r2SCAN meta-GGA gives Eu2Hf2O7 (P-4m2) a volume of 14 A^3/atom.

r2SCAN+rVV10 gives K₆Mg₅C₈O₂₄ (R3̄m) a volume of 12 A^3/atom.

HSE06 hybrid DFT predicts that TaLuSr₂O₆ (P2₁/c) has a volume of 14 A^3/atom.

r2SCAN meta-GGA predicts that FeZr₃Sb₅ (P6₃/mcm) has a volume of 22 A^3/atom.

r2SCAN meta-GGA gives TaBa₂TlO₆ (I4/m) a volume of 15 A^3/atom.

r2SCAN+rVV10 predicts that SrPb2Cl6 (P-62m) has a volume of 25 A^3/atom.

r2SCAN+U+rVV10 gives CrVO3 (R-3) a volume of 10 A^3/atom.

r2SCAN meta-GGA gives Ca2YTaO6 (P21/c) a volume of 13 A^3/atom.

r2SCAN meta-GGA gives CsHgBr (P63/mmc) a volume of 41 A^3/atom.

r2SCAN+U gives Fe3O3(OH)2 (P21/m) a volume of 10 A^3/atom.

r2SCAN+rVV10 gives ThS₂ (P3̄m1) a volume of 30 A^3/atom. Measurements on ThS2 (Pnma) find a volume of 22.25 Å³/atom (diffraction).

r2SCAN meta-GGA gives Nb₂TiCoS₆ (P6₃22) a volume of 17 A^3/atom.

DFT (PBE) predicts that Bi₃O₃ClF₂ (P4/nmm) has a volume of 17 A^3/atom.

r2SCAN meta-GGA predicts that CoNiBa₂O₅ (C2) has a volume of 15 A^3/atom.

r2SCAN+rVV10 predicts that BaSiP₂ (C2/c) has a volume of 25 A^3/atom.

r2SCAN meta-GGA predicts that U₂PaB₃N₃ (Cmcm) has a volume of 12 A^3/atom.

r2SCAN meta-GGA gives BiInCs₂ (I4₁cd) a volume of 49 A^3/atom.

r2SCAN meta-GGA predicts that Ni₃MgH₄ (Pm3̄m) has a volume of 7 A^3/atom.

r2SCAN+rVV10 gives TlSiI₃ (Pna2₁) a volume of 37 A^3/atom.

r2SCAN+rVV10 gives S₂Br₂ (Aea2) a volume of 34 A^3/atom. As measured, S2Br2 (Aea2) has a volume of 30.02 Å³/atom (diffraction).

r2SCAN meta-GGA predicts that LiB (R-3m) has a volume of 13 A^3/atom.

r2SCAN+rVV10 gives ordered Ac₂Te₂.₅Se₀.₅ (P2₁/m) a volume of 37 A^3/atom.

r2SCAN+U predicts that V₂PbBaO₆ (I4mm) has a volume of 14 A^3/atom.

DFT (PBE) gives AlPrSi (I4₁md) (without spin polarization) a volume of 22 A^3/atom.